DFT results

When Ir4 Sc1 Sm1 in F-43m, No. 216 is calculated with DFT (PBEsol), the volume is 17.2 Å^3/atom.
We ran DFT (PBEsol) on Al2 Bi1 La1 O6 in P4_2/mcm, No. 132 (+1.5% uniaxial strain parallel to [100]) and found that its volume is 10.8 Å^3/atom.
When Nb2 Si8 Ta1 Zr1 in C222, No. 21 (+3.6% (001) biaxial strain) is calculated with PET-OMAD-S (machine-learned potential), the volume is 15.6 Å^3/atom.
In the lab, O2 Ti1 (P42/mnm) shows a volume of 10.41 Å³/atom (diffraction). When O2 Ti1 in Fd-3m, No. 227 is calculated with DFT (PBE), the volume is 24.5 Å^3/atom.
When Pb1 S6 Ti2 Zr1 in P4/mmm, No. 123 is calculated with PET-OMAD-S (machine-learned potential), the volume is 19.5 Å^3/atom.
We ran PBE+D3(BJ) on Mo2S3Se in P3m1 (+1.5% uniaxial strain along [1-100]) and found that its volume is 18.0 Å^3/atom.
When Cd1 Ga4 O8 Zn1 in F-43m, No. 216 (-1.2% uniaxial strain parallel to [110]) is calculated with MACE-MPA-0+D3(BJ) (machine-learned potential), the volume is 11.1 Å^3/atom.
We ran DFT (PBEsol) on Cr2 Mo1 N4 W1 in Pmm2, No. 25 and found that its volume is 9.1 Å^3/atom.
When AlB3N2P2 in P-6m2 is calculated with GFN1-xTB (tight binding) (remark: doubtful: it relaxed to a cell whose proportions differ from the given one's by over 8%), the volume is 11.0 Å^3/atom.
We ran PET-OMat-S (machine-learned potential) on Ge1 Mo1 Si7 W3 in Cm, No. 8 and found that its volume is 13.9 Å^3/atom.
When Al1 B6 N6 Sb1 in Fmm2, No. 42 is calculated with PBE+D3(BJ), the volume is 11.4 Å^3/atom.
We ran PET-MAD-S 1.6 (machine-learned potential) on Cd3 S2 Se1 in P2/m, No. 10 (-0.8% (001) biaxial strain) and found that its volume is 20.9 Å^3/atom.